First-principles data

[MACE-MPA-0 (machine-learned potential)] Nb3 O8 Zr1 [Pmmm]: formation energy = -2.78 eV/atom
[DFT-HSE06] 4H-Si [P6₃/mmc]: calculated smallest direct gap = 2.075 eV; vs experiment: Si (Fd-3m): smallest direct gap = 3.4 eV (300 K)
[SevenNet-0 (machine-learned potential)] Co1 F4 Fe1 [Cmmm]: bulk modulus = 96 GPa
[AM05] rhombohedral GeSe [R3m] (remark: without LO-TO splitting): highest zone-center phonon frequency = 135 cm-1; vs experiment: GeSe (gamma, hexagonal layered, P63mc): highest zone-centre phonon = 269 cm⁻¹ (Raman spectroscopy)
[DFT-PBEsol] H-phase Ti₂AlN, +1% (101̄0) biaxial strain: density of states within about 0.2 eV of the Fermi level = 0.471 states/eV per atom, energy relative to the unstrained cell = 2.934 meV/atom, mean in-plane stress, positive in tension = 3.537 GPa
[DFT-PBE] Li7Sn2 [Cmmm]: formation energy = -0.38 eV/atom; vs experiment: formation enthalpy = -366.3 kJ/mol (powder, 298 K)
[DFT-PBEsol] Co1 Ni1 [P6₃/mmc]: density of states within about 0.2 eV of the Fermi level = 1.022 states/eV per atom, mean Fermi velocity = 3.199 10⁵ m/s, spin polarisation near the Fermi level = -69.85 %, largest spin moment on one atom = 1.643 μB; vs experiment: Co1 Ni1 (alloy, Fm-3m): ordered moment = 1.8 μB (for Co, neutron diffuse scattering)
[DFT-PBE] Hf1 Li8 O6 [R3̄], under uniaxial strain of +3% in the [0001] direction, other dimensions fixed: mean electron effective mass = 0.65 m_e
[DFT-PBEsol] Ca2 Ga1 Li1 [Fm3̄m]: bulk modulus = 31 GPa
[DFT (LDA)] MgGeO2 [Cmc21], -0.75% uniaxial strain along [010]: hole mass (harmonic mean over directions) = 0.941 m_e
[DFT-r2SCAN] Ba1 Co2 O6 Zr1 [P4/mmm] (remark: doubtful): density of states within about 0.2 eV of the Fermi level = 0.155 states/eV per atom
[DFT (LDA)] ZrSe2, sheet: ionization energy = 5.65 eV
[DFT-PBE] Cl3 N3 Ni2 Sc2 [P6̄m2]: formation energy = -0.56 eV/atom
[GW (G₀W₀@PBE)] Cd1 Mg1 O3 Zn1 [P3m1]: calculated smallest direct gap = 2.142 eV
[optB88-vdW] HfZr2RuN2 [Amm2]: density of states within about 0.2 eV of the Fermi level = 0.678 states/eV per atom
[GFN1-xTB (tight binding)] ordered Si₀.₅Ge₀.₂₅Sn₀.₂₅ [P4̄m2], -2% (001) biaxial strain: energy relative to the unstrained cell = 5.330 meV/atom, mean in-plane stress, positive in tension = -1.717 GPa